DFT results

Measurements on CuF2 (P21/c) find an ordered moment of 0.75 μB (for Cu, at 1.9 K, by neutron diffraction, on a powder). With LDA+U, we obtain for copper(II) fluoride (CuF₂) (No. 61) a largest local spin magnetic moment μ_spin of 0.775 Bohr magnetons. Calculations on AgHf₂IrSn₂ (No. 160) (uniaxially strained by +0.8% along [1-100]) with DFT-LDA (remark: doubtful) yield an electron band mass of 0.43 m_e. With GLLB-SC, we obtain for ordered Ba₀.₅Sr₀.₅ZrO₃ (No. 225) (remark: doubtful) a harmonic mean of the directional hole effective masses of 1.505 m_e. With HSE06@PBE, we obtain for BaPbHf2O6 (P4/mmm) (+0.8% biaxial strain in the (001) plane) (remark: doubtful: the step to a band edge, which was taken from another method's bands, may not hold here) a calculated energy band gap of 4.84 eV. Calculations on rock-salt hafnium carbide (under an applied pressure of 20 GPa) with MACE-MPA-0 (machine-learned potential) (remark: without LO-TO splitting) yield a highest-frequency Γ mode without LO–TO splitting of 450 cm⁻¹. With r2SCAN meta-GGA, we obtain for Ge₃Ni₃PtSi (No. 6) a density of states within about 0.2 eV of the Fermi energy of 0.317 states/eV per atom. Calculations on CGeSnV (No. 160) with rev-vdW-DF2 (remark: doubtful: the average over energy may be far from the value at the Fermi level itself, and can even change the other way) yield a density of states within about 0.2 eV of the Fermi energy of 0.594 states/eV per atom. With AM05, we obtain for GaNZn₃ (No. 221) a heat of formation of 0.27 eV atom⁻¹. With HSE06@PBE, we obtain for Au₃NaS₂ (No. 227) a calculated energy band gap of 0.89 eV. Calculations on AlC₂PbY₆ (No. 123) with PET-OMAD-S (machine-learned potential) yield a heat of formation of -0.57 eV atom⁻¹. With SevenNet-l3i5 (machine-learned potential), we obtain for ordered Cd₀.₅Zn₀.₅S₀.₇₅Se₀.₂₅ (No. 156) a bulk modulus of 56 GPa. Calculations on AlGaO₃ (No. 221) with RPBE yield a density of states within about 0.2 eV of the Fermi energy of 0.466 states/eV per atom. With GFN1-xTB (tight binding), we obtain for SiSn₂ (No. 44) a cell volume per atom of 29.5 Å^3/atom. With DFT-LDA, we obtain for C₂GeMn₆Zn (No. 123) a cell volume per atom of 10.3 Å^3/atom. With DFT (PBEsol), we obtain for Al₃As₂Sb (No. 156) a heat of formation of -0.29 eV atom⁻¹. With DFT (PBEsol), we obtain for ordered K₀.₅Na₀.₅GaTe₂ (No. 97) (+2% [110] uniaxial strain, lateral dimensions fixed) (remark: without LO-TO splitting) a highest-frequency Γ mode without LO–TO splitting of 222 cm⁻¹. Calculations on ordered Cd₀.₅Zn₀.₅Se (No. 115) with PET-OMAD-S (machine-learned potential) yield a heat of formation of -0.61 eV atom⁻¹. With DFT-LDA, we obtain for In2Cu (P4/mmm) (at 20 GPa) a calculated energy band gap of 0.00 eV. Calculations on Pt₂Si₂Th (No. 129) with CHGNet 0.3.0 (machine-learned potential) yield a cell volume per atom of 18.1 Å^3/atom. With WC, we obtain for Fe₃Pd (No. 166) (using the Fe₃Co cell parameters) a net spin moment of 1.76 Bohr magnetons per atom. When unstrained BiGeSbTe4 (trigonal, R-3m) is measured, the band gap is 0.2 eV. With DFT-LDA, we obtain for BiGeSbTe₄ (No. 160) (+0.8% isotropic strain within the (0001) plane) a calculated energy band gap of 0.00 eV. With r2SCAN meta-GGA, we obtain for AsPRu (No. 31) a Debye temperature from elastic constants of 561.9 K. With WC, we obtain for zinc-blende Si₀.₅Sn₀.₅ an electron band mass of 0.13 m_e. Calculations on C15 Laves phase BaPd₂ with MACE-MPA-0 (machine-learned potential) yield a bulk modulus of 67 GPa.